β-Ba2TiO4 by DFT-PBE → calculated electronic band gap 4.25 eV
3R-AgInO2 by r2SCAN+rVV10 → lattice constant a 3.267 Å, c-axis lattice parameter 18.920 Å [observed: a = 3.277, c = 18.878 Å (diffraction)]
Ba3MgTa2O9 (P-3m1) by DFT-PBEsol → lattice constant a 5.751 Å, c-axis lattice parameter 7.068 Å [observed: a = 5.774, c = 7.094 Å (1:2 ordered hexagonal perovskite)]
HoB2 (P6/mmm) by revPBE+D3 → formation energy per atom -0.69 eV atom⁻¹
rutile SnO2 by optB88-vdW (remark: without LO-TO splitting) → highest Γ-point phonon frequency 721 cm^-1 [observed: highest zone-centre phonon 773 cm⁻¹ (rutile (cassiterite), Raman)]
RbFeMo2O8 (P-3m1) by RPBE → highest Γ-point phonon frequency including LO-TO splitting 918 cm^-1
Tl2TeBr6 (P4/mnc) by OFR2 → formation energy per atom -0.63 eV atom⁻¹
Sc3CrO6 (R-3) by HSEsol (remark: in its own antiferromagnetic order) → magnetic moment per atom 0.00 μ_B/atom